Sr2YCu2CoO7 (Ima2): calculated and measured properties

Volume: calculated: r2SCAN+U 12.86 Å³/atom | experiment: 12.93 Å³/atom (diffraction)